- Ba2Sr2SnS5 (space group P1), P1 order with 44% unlike pairs: ωB97X theoretical band gap 6.74 eV
- C10H10FeN4O10 (space group P-1), at 1.5 GPa: LDA+U volume 8.2 Å³ per atom; vs expt.: C10H10FeN4O10 (P-1) at ambient pressure: volume 10.39 Å³/atom (298 K, diffraction)